Computed values

## rhombohedral MgSb2Te4 (No. 166)
hybrid DFT (HSE06) results
calculated direct band gap: 0.77 eV
calculated Eg (with SOC): 0.46 eV

## half-Heusler HfCoBi (F-43m)
DFT (r2SCAN) results
calculated direct band gap: 1.65 eV

## orthorhombic LaB2O4F (No. 61)
hybrid DFT (HSE06) results
calculated direct band gap: 7.65 eV
calculated Eg (with SOC): 7.65 eV

## orthorhombic LiSrBi (No. 62)
hybrid DFT (HSE06) results
calculated direct band gap: 1.07 eV
calculated Eg (with SOC): 0.50 eV

## monoclinic LiZnGaSe3 (No. 8)
r2SCAN+rVV10 results
calculated direct band gap: 1.91 eV

## monoclinic copper pyroarsenate (Cu2As2O7) (No. 12)
DFT (r2SCAN) results
calculated direct band gap: 1.55 eV

## tetragonal CuInGeS4 (No. 82)
hybrid DFT (HSE06) results
calculated direct band gap: 1.95 eV
calculated Eg (with SOC): 1.94 eV

## monoclinic Ag2CdSiS4 (No. 7)
hybrid DFT (HSE06) results
calculated direct band gap: 2.63 eV
calculated Eg (with SOC): 2.55 eV
ρ: 4.45 g/cm³
decomposition energy (negative if stable): -20 meV/atom
experiment: Ag2CdSiS4 (Pmn21): band gap 2.56 eV (powder, diffuse reflectance)

## monoclinic LaY3Sc4O12 (No. 6)
hybrid DFT (HSE06) results
calculated direct band gap: 6.14 eV
calculated Eg (with SOC): 6.14 eV

## orthorhombic Ge4TeSe3 (No. 31)
HSEsol results
calculated direct band gap: 0.78 eV
calculated Eg (with SOC): 0.67 eV
ρ: 5.80 g/cm³
decomposition energy (negative if stable): 61 meV/atom

## orthorhombic CuPS (No. 62)
r2SCANh results
calculated direct band gap: 0.67 eV
ρ: 4.05 g/cm³
decomposition energy (negative if stable): 11 meV/atom

## monoclinic PbHg2I6 (No. 15)
hybrid DFT (HSE06) results
calculated direct band gap: 2.76 eV
calculated Eg (with SOC): 2.19 eV

## rhombohedral Pb4SnTeS4 (No. 160)
hybrid DFT (HSE06) results
calculated direct band gap: 0.72 eV
calculated Eg (with SOC): 0.25 eV

## triclinic antimony oxysulfide (Sb2OS2) (No. 2)
HSE06+D3 results
calculated direct band gap: 1.79 eV
calculated Eg (with SOC): 1.74 eV
ρ: 5.20 g/cm³
decomposition energy (negative if stable): -3 meV/atom
experiment: density 4.6 g/cm³ (kermesite)

## orthorhombic Te2SeO7 (No. 31)
DFT (r2SCAN) results
calculated direct band gap: 3.73 eV

## orthorhombic Cd2ZnTe2Se (No. 36)
hybrid DFT (HSE06) results
calculated direct band gap: 1.75 eV

## orthorhombic K2DyCl5 (No. 62)
hybrid DFT (HSE06) results
remark: 4f levels left out
calculated direct band gap: 6.47 eV

## rhombohedral BiSb3Te6 (No. 160)
hybrid DFT (HSE06) results
calculated direct band gap: 0.59 eV
calculated Eg (with SOC): 0.08 eV
experiment: BiSb3Te6 (alloy, R-3m): band gap 0.17 eV (FTIR absorption edge)

## Sr2GaBr (P21/m)
hybrid DFT (HSE06) results
calculated direct band gap: 0.21 eV
calculated Eg (with SOC): 0.09 eV

## monoclinic Sr3IrO6 (No. 14)
hybrid DFT (HSE06) results
calculated direct band gap: 2.09 eV

## tetragonal BeCdSn2P4 (No. 82)
DFT (r2SCAN) results
calculated direct band gap: 1.18 eV

## trigonal Ge2Sb2S5 (No. 164)
hybrid DFT (HSE06) results
calculated direct band gap: 0.29 eV
calculated Eg (with SOC): 0.20 eV

## wurtzite MgSe (P63mc)
hybrid DFT (HSE06) results
calculated direct band gap: 3.68 eV
calculated Eg (with SOC): 3.56 eV
experiment: MgSe (zinc blende, F-43m): band gap 4.05 eV (300 K)

## triclinic NbSe5 (No. 2)
r2SCAN+rVV10 results
calculated direct band gap: 0.26 eV